Simulation summary

Q: What does PBEsol give for rhombohedral ordered AlP0.5Sb0.5 [R3m] (-1.6% equibiaxial strain in (0001)) (remark: without LO-TO splitting)?
A: The highest zone-center phonon frequency is 419 cm-1.

Task: estimate the PBEsol result for zincblende SiC (-1% equibiaxial strain in (111)) (remark: without LO-TO splitting).
Answer: highest zone-center phonon frequency 807 cm-1
As measured, unstrained SiC (3C (zinc blende), F-43m) has a highest zone-centre phonon of 797.5 cm⁻¹ (292 K, FTIR reflectance).

Q: What does EAM (force field) give for NiAl5 [P4/mmm] (remark: without LO-TO splitting)?
A: The highest zone-center phonon frequency is 292 cm-1.

Q: What does MACE-MPA-0 (machine-learned potential) give for tetragonal Cu2HfSc [P4/mmm] (+1% axial strain in the [100] direction) (remark: without LO-TO splitting)?
A: The highest zone-center phonon frequency is 162 cm-1.

Q: What does PBEsol give for In3PAs2 [Pmm2] (remark: without LO-TO splitting)?
A: The highest zone-center phonon frequency is 315 cm-1.

Task: estimate the PBE result for hexagonal MoTiN2 [P-6m2] (remark: without LO-TO splitting).
Answer: highest zone-center phonon frequency 588 cm-1

Task: estimate the MACE-MPA-0 (machine-learned potential) result for rhombohedral TaVCSi [R3m] (remark: without LO-TO splitting).
Answer: highest zone-center phonon frequency 527 cm-1

Task: estimate the PET-OMAD-S (machine-learned potential) result for monoclinic CuAgZr4 [C2/m] (remark: without LO-TO splitting).
Answer: highest zone-center phonon frequency 214 cm-1